zinc-blende InAs; DFT-HSE06; calculated band gap 0.4 eV [lab value: band gap = 0.36 eV]
tetragonal BaPd2P2 (P4/mmm, no. 123), 1 GPa; DFT-PBEsol; calculated band gap 0.0 eV
rhombohedral InGaAsSb (R3m, no. 160), with the lattice vectors of InGaPSb; DFT-r2SCAN; calculated band gap 0.5 eV
orthorhombic Rb2PbPBr (Cmmm, no. 65); PW91; calculated band gap 0.0 eV